Calculated properties

compound & space group & functional & cell volume per atom [Å³ per atom] & experiment \\
\hline
Cu$_2$MoO$_4$(SeO$_3$) & P2$_1$/c & r2SCAN+U+rVV10 & 13.3 & volume 13.56 Å³/atom (293 K, diffraction) \\
FeZn$_6$ & Fm$\bar{3}$m & r2SCAN & 14.5 & - \\
K$_2$AgTaSe$_4$ & Fddd & r2SCAN+rVV10 & 29.8 & - \\
La2SnGe & P21/m & r2SCAN & 29.7 & - \\
BaPuF6 & R-3m & r2SCAN+U & 26.9 & - \\
Ti$_2$V$_3$B$_6$ & Cmmm & r2SCAN & 9.2 & - \\
Nb$_5$B$_2$Sb & I4/mcm & r2SCAN & 15.3 & - \\
La$_6$Bi$_3$As$_2$Te & C2/m & r2SCAN+rVV10 & 33.5 & - \\
TlInZrCl$_6$ & P$\bar{3}$1c & r2SCAN+rVV10 & 31.4 & - \\
CaAg2Zn2 & I4/mmm & r2SCAN & 20.0 & - \\
VCrPd & P4/nmm & r2SCAN & 13.9 & - \\
CsLiSnSe$_2$ & C2/m & r2SCAN+rVV10 & 33.1 & - \\
CaLaMgGa & F-43m & r2SCAN & 27.8 & - \\
Cd$_2$PdO$_4$ & Pbam & r2SCAN & 12.1 & - \\
MgHf$_2$Ir$_2$ & P4/mbm & r2SCAN & 18.6 & - \\
CaCr$_2$O$_2$(PO$_4$)$_2$ & Fddd & r2SCAN+U & 10.7 & - \\
SrIr$_4$In$_2$Ge$_4$ & I$\bar{4}$2m & r2SCAN & 19.2 & - \\
CoGa & P2$_1$ & r2SCAN & 12.3 & CoGa (Pm-3m): volume 11.98 Å³/atom (diffraction) \\
Ca$_6$MgIn$_3$ & P2$_1$/m & r2SCAN & 30.6 & - \\
ordered MoTe$_{0.5}$Se$_{1.5}$ & P$\bar{6}$m2 & r2SCAN+rVV10 & 21.8 & - \\
Y3Ir7Si4 & C2/m & r2SCAN & 16.2 & - \\
Rb$_2$NiBr$_6$ & Fm$\bar{3}$m & r2SCAN+U+rVV10 & 29.0 & - \\
K$_3$La$_2$PmTe$_6$ & C2/m & r2SCAN+rVV10 & 37.7 & - \\
Li$_2$MgPaTe$_4$ & P2/m & r2SCAN+rVV10 & 27.5 & - \\
La$_4$PdAg$_3$ & Pmm2 & r2SCAN & 28.0 & - \\
Pu$_3$K$_4$RbO$_{12}$ & #229 & r2SCAN & 16.7 & - \\
D023-VAl$_3$ & - & r2SCAN & 14.5 & - \\
Mg$_3$Ag$_2$Al$_7$ & R$\bar{3}$m & r2SCAN & 18.3 & - \\
V4SiSb2 & I4/mcm & r2SCAN & 16.9 & - \\
Zr$_2$Ti$_4$C$_3$Sb$_3$ & C2/c & r2SCAN & 16.0 & - \\
FrBr$_4$ & P2$_1$/c & r2SCAN+rVV10 & 37.4 & - \\
ordered Mg$_{0.2}$Zn$_{0.8}$Cu & P4/mmm & r2SCAN & 13.0 & - \\